Computed values

D023 ZrAl3 (I4/mmm) was studied in DFT (PBE), where its electronic density of states near the Fermi level (within about 0.4 eV) equals 0.271 states/eV per atom.
Within PET-OMat-S+D3(BJ) (machine-learned potential), Te replacing I in bismuth selenoiodide (Pnma, orthorhombic) (1 out of 8) is found to have a substitutional energy of 1.51 eV.
Within DFT (PBEsol), a (001)-oriented CCsNO surface (Pnma, orthorhombic) (11.2 Å thin film) is found to have an E_surf of 0.09 J/m2.
The (100) surface of ZrTiN2 (Pmmn) (9.3 Å film) was studied in revPBE, where its electronic density of states near the Fermi level (within about 0.2 eV) equals 0.437 states/eV per atom.
Within r2SCAN meta-GGA, MgZn3O4 (Pm) is found to have a unit-cell edge length a of 5.618 Å, a b of 3.251 Å, a lattice parameter c of 10.38 Å, a volumetric mass density of 4.981 g/cc, a nearest-neighbor distance averaged over all atoms of 1.968 Å and a conventional unit cell angle β of 90.09 deg.
Within DFT (PBE), a (010)-oriented AsGa3PSb surface (Cm, monoclinic) (4.1 Å thin film) is found to have a nearest-neighbor distance averaged over all atoms of 2.402 Å, a slab thickness between the outermost nuclei of 3.105 Å and a shortest interatomic contact of 2.318 Å.
Within DFT (PBEsol), A-type scandia is found to have a mean atomic volume of 10.8 Å³ per atom. As measured, Sc2O3 (Ia-3) has a volume of 11.96 Å³/atom (diffraction).
A thin film exposing the (100) face of tellurium (thickness ≈ 11 Å) was studied in r2SCAN+D3(BJ)+SOC, where its work function Φ equals 4.81 eV.
Within PBEsol+U, V substituting for Zr in reidite (ZrSiO4) (I41/a) (1 in 4) is found to have a net spin magnetisation per cell of 0.995 Bohr magnetons and a maximum site-projected spin moment of 1.088 Bohr magnetons.
a (100)-oriented CoCu surface (C2/m, monoclinic) (12.1 Å thin film) was studied in DFT (PBEsol), where its total magnetic moment per atom equals 0.78 μB/atom.
Within DFT (PBE), a (11-20)-oriented Ca2ClF3 surface (R3m, rhombohedral) (5.9 Å thin film) is found to have a VBM depth below vacuum of 6.56 eV.
A neutral Si-on-Ni antisite in CaF2-type nickel disilicide (Si-rich environment, 24 atoms per supercell) was studied in PET-OMat-S (machine-learned potential), where its defect formation energy equals 2.32 eV.
As replacing S (site 3 of 4) in ordered W0.25Mo0.75S2 (Pmm2, orthorhombic) (1 out of 16) was studied in r2SCAN+D3(BJ)-ATM+SOC, where its calculated max. energy gap near E_F equals 0.505 eV and its calculated highest occupied to lowest unoccupied eigenvalue gap equals 0.000 eV.
titanium dioxide(B) (C2/m, monoclinic) was studied in DFT (PBEsol), where its enthalpy of formation equals -3.16 eV atom⁻¹. In experiments on TiO2 (phase not stated), the formation enthalpy is -944.7 kJ/mol (298 K).
ordered KLi4Ta0.5Nb0.5O5 (P1, triclinic) was studied in vdW-DF2 (remark: doubtful: it includes the strain energy of another functional's geometry), where its enthalpy of formation equals -2.60 eV atom⁻¹.
Within DFT (PBEsol), W4Mo (Fmmm) is found to have a mean atomic volume of 15.6 Å³ per atom.